DFT results

We ran PET-OMat-S (machine-learned potential) on Mn2RhCo (Fm-3m) and found that its volume is 13 Å³/atom.
We ran AM05 on Ag2 Mg1 Sn1 Y2 (P3m1, no. 156) (superlattice with 1/1 periodicity) (remark: doubtful: it includes the strain energy of another functional's geometry) and found that its energy of formation is -0.4 eV/atom.
We ran PBE+D3(BJ) on a two-dimensional structure of Se2 Sn1 (bilayer, 180° twist, Se on top of Se) and found that its electron affinity is 5.3 eV.
When Ag1 Na1 Se1 (P4/nmm, no. 129) (superlattice with 1/1 periodicity) is calculated with r²SCAN, the mean electron mass is 0.14 m_e.
When Pt2NiPdGe4 (Pm) (1 + 1 superlattice) is calculated with GGA-PBE, the density is 10.94 g/cm³, the mean distance to the nearest neighbour is 2.470 Å, the lattice constant a is 5.705 Å, the lattice constant b is 3.657 Å, the lattice constant c is 6.155 Å and the β of the conventional cell is 90.12 °.
We ran SevenNet-0 (machine-learned potential) on Ba1 Hf1 O6 Pb1 Sn1 (P4/mmm, no. 123) (superlattice with 2/2 periodicity) and found that its energy of formation is -2.4 eV/atom.
We ran PBE+D3(BJ) on a two-dimensional structure of Cl2 Mg1 and found that its electron affinity is 2.2 eV.
In experiments on PdGe (Pnma), the volume is 15.75 Å³/atom (diffraction). When MnP-type PdGe (Pnma) is calculated with PET-OMAD-S (machine-learned potential), the volume is 16 Å³/atom.